Simulation summary

Task: estimate the PBE result for MnPdGe (P-62m, hexagonal) (spin-unpolarized).
Answer: lattice constant a 6.345 Å, cell length c 3.695 Å, mass per unit volume 9.048 g/cc and average nearest-neighbor distance 2.473 Å
When MnPdGe (P-62m) is measured, a = 6.645 Å.

Task: estimate the PBEsol result for Bi<sub>2</sub>O<sub>2</sub>Se (I4/mmm, tetragonal).
Answer: lattice constant a 3.874 Å, cell length c 12.15 Å, mass per unit volume 9.635 g/cc and average nearest-neighbor distance 2.504 Å
In the lab, it shows a = 3.886, c = 12.207 Å (high-resolution X-ray diffraction).